Simulation summary

formula	space group	theory	remark	result	lab value
NbSBr3	C2/c, No. 15	HSE06	-	calculated smallest direct band-gap energy Eg,dir 1.84 eV; bandgap calculated with spin–orbit coupling (SOC) 1.82 eV	-
K3Ca2RhO6	C2/m, No. 12	HSE06	-	calculated smallest direct band-gap energy Eg,dir 1.72 eV	-
Cs2AgGdBr6	Fm-3m, No. 225	HSE06	-	calculated smallest direct band-gap energy Eg,dir 4.78 eV	-
Tb5As2O10Cl	C2/m	r2SCAN	4f levels left out	calculated smallest direct band-gap energy Eg,dir 3.82 eV	-
Mn2Ge2O7	C2/m, No. 12	r2SCAN+U	-	calculated smallest direct band-gap energy Eg,dir 0.65 eV	-
Nb3Cl7	Cmce, No. 64	r2SCAN	-	calculated smallest direct band-gap energy Eg,dir 1.07 eV	-
bismuth disulfide	P21, No. 4	HSE06	-	calculated smallest direct band-gap energy Eg,dir 1.53 eV; bandgap calculated with spin–orbit coupling (SOC) 0.96 eV; calculated lowest direct energy gap with spin–orbit effects 1.03 eV	BiS2 (C2/m): optical gap 1.1 eV (at an unstated temperature, by UV-Vis-NIR spectroscopy)
MnHCl3	P-1, No. 2	r2SCAN+U+rVV10	-	calculated smallest direct band-gap energy Eg,dir 3.96 eV	-
CsMnInBr4	P21/m, No. 11	r2SCAN+U+rVV10	-	calculated smallest direct band-gap energy Eg,dir 3.02 eV	-
MnV2O4	P1, No. 1	r2SCAN+U	-	calculated smallest direct band-gap energy Eg,dir 0.84 eV	-
Na2CdTeS	P3m1, No. 156	HSE06	-	calculated smallest direct band-gap energy Eg,dir 2.27 eV; bandgap calculated with spin–orbit coupling (SOC) 2.00 eV; calculated lowest direct energy gap with spin–orbit effects 2.00 eV	-
KMgP	P4/nmm	HSE06	-	calculated smallest direct band-gap energy Eg,dir 2.54 eV; bandgap calculated with spin–orbit coupling (SOC) 2.49 eV	-
Mg2(Se2O5)(SeO3)	P-1, No. 2	HSE06	-	calculated smallest direct band-gap energy Eg,dir 5.23 eV; bandgap calculated with spin–orbit coupling (SOC) 5.23 eV	-
Ag3AuF12	P-1	HSE06	-	calculated smallest direct band-gap energy Eg,dir 1.26 eV	-
double perovskite Ba2YbRuO6	-	HSE06	-	calculated smallest direct band-gap energy Eg,dir 2.32 eV	-
CaMoON2	P1, No. 1	HSE06	-	calculated smallest direct band-gap energy Eg,dir 1.74 eV; bandgap calculated with spin–orbit coupling (SOC) 1.73 eV	-
GaAl3O6	P-1, No. 2	HSE06	-	calculated smallest direct band-gap energy Eg,dir 5.93 eV; bandgap calculated with spin–orbit coupling (SOC) 5.77 eV	GaAl3O6 (alloy, R-3c): band gap 7.88 eV (film, XPS energy-loss onset)
C14H18N4O2S2Si	C2, No. 5	HSE06	-	calculated smallest direct band-gap energy Eg,dir 3.52 eV; bandgap calculated with spin–orbit coupling (SOC) 3.50 eV	-
Sb2OSe2	C2/m	GW (G₀W₀@r2SCAN)	-	calculated smallest direct band-gap energy Eg,dir 1.70 eV; quasiparticle residue at the top of the valence band 0.76; quasi-particle pole strength at the conduction band bottom 0.78; bandgap calculated with spin–orbit coupling (SOC) 1.54 eV; calculated lowest direct energy gap with spin–orbit effects 1.64 eV	-
LaScSe3	Pnma, No. 62	HSE06	-	calculated smallest direct band-gap energy Eg,dir 0.57 eV; bandgap calculated with spin–orbit coupling (SOC) 0.51 eV; calculated lowest direct energy gap with spin–orbit effects 0.51 eV	-
LaAgI4	C2/m, No. 12	HSE06	-	calculated smallest direct band-gap energy Eg,dir 2.53 eV; bandgap calculated with spin–orbit coupling (SOC) 2.44 eV; calculated lowest direct energy gap with spin–orbit effects 2.45 eV	-
NiV2S4	C2/m, No. 12	HSE06	-	calculated smallest direct band-gap energy Eg,dir 1.20 eV	-
Li4MnGeO6	C2, No. 5	HSE06	-	calculated smallest direct band-gap energy Eg,dir 4.50 eV	-
KLiVCl6	C2	HSE06	-	calculated smallest direct band-gap energy Eg,dir 2.40 eV	-
C17H17N3O4	P1, No. 1	HSE06	-	calculated smallest direct band-gap energy Eg,dir 3.85 eV; bandgap calculated with spin–orbit coupling (SOC) 3.78 eV	-
Na2UPu2Se6	C2/m	HSE06	-	calculated smallest direct band-gap energy Eg,dir 1.86 eV	-
Rb3SmY2S6	C2/m	HSE06	4f levels left out	calculated smallest direct band-gap energy Eg,dir 3.58 eV	-
Cs3Sn2Br3Cl4	Immm, No. 71	HSE06	-	calculated smallest direct band-gap energy Eg,dir 1.39 eV; bandgap calculated with spin–orbit coupling (SOC) 1.25 eV; calculated lowest direct energy gap with spin–orbit effects 1.25 eV	-
Cs2LiAg3F12	R-3	r2SCAN	-	calculated smallest direct band-gap energy Eg,dir 2.03 eV	-
GdCuO2	P63/mmc, No. 194	HSE06	-	calculated smallest direct band-gap energy Eg,dir 4.03 eV	-
C12H10Cl2NNaO5	P-1, No. 2	HSE06	-	calculated smallest direct band-gap energy Eg,dir 2.35 eV; bandgap calculated with spin–orbit coupling (SOC) 2.17 eV	-
C14H24Ag2F4O4S4	P-1, No. 2	r2SCAN+rVV10	-	calculated smallest direct band-gap energy Eg,dir 3.85 eV	-